## ErGa2 (P6/mmm, hexagonal), (10-10) in-plane biaxial strain of -1%
PBEsol results
volume: 19.2 Å³ per atom
measured: unstrained ErGa2 (P6/mmm): volume = 20.66 Å³/atom (diffraction)

## Ga6P2As3Sb (P3m1, trigonal)
r2SCAN results
volume: 19.0 Å³ per atom